Computed values

* Mn$_2$CoGe (manganese cobalt germanide) in P4/nmm: r2SCAN (remark: the magnetic order is undecided) maximum local magnetic moment 3.51 Bohr magnetons, saturation magnetic polarisation J$_s$ 0.43 T, magnitude of the spin polarisation of the Fermi-level density of states 39 %; vs experiment: Mn2CoGe (F-43m): saturation moment per atom 0.7475 μB (polycrystal, 5 K, SQUID)
* Mg$_{13}$Ni$_4$VO$_{18}$ (magnesium nickel vanadium oxide) in C2: r2SCAN+U crystal density 4.41 g cm⁻³, energy above the convex hull of competing phases 34 meV/atom
* As$_5$O$_{12}$Y$_3$ in R3: HSE06 formation energy -2.21 eV/atom
* O$_{64}$PoSr$_{16}$Te$_{15}$ in P2: r2SCAN cell volume per atom 15.5 Å3/atom